Calculated properties

epsilon-FeSi in P213, (001) surface, 8.8 Å film by DFT-r2SCAN (remark: doubtful) -> work function φ 4.4 eV
AuCu3-type YSn₃, (111)-oriented surface, t_film = 13.4 Å by WC -> work function φ 4.0 eV
HfMoN2 in P-6m2, (11-20) surface, 7.2 Å film by AM05 -> work function φ 2.9 eV
NbMoSi4 in Cmmm, (100) surface, 6.9 Å film by DFT-PBE -> work function φ 4.1 eV
Ti₂NbN₃ in I4/mmm, (001)-oriented surface, t_film = 19.2 Å by r2SCAN+rVV10 -> work function φ 3.2 eV
MnBi in P63/mmc, (10-10) surface, 11.2 Å film by DFT-PBE -> work function φ 4.3 eV
TaNbAl₆ in C2/m, (010)-oriented surface, t_film = 9.6 Å by DFT-r2SCAN -> work function φ 4.4 eV
B2 nickel monoaluminide, (110)-oriented surface, t_film = 8.2 Å by optB86b-vdW -> work function φ 4.9 eV [expt.: work function 4.81 eV (CsCl structure (B2), (110) face, photoemission low-energy cutoff)]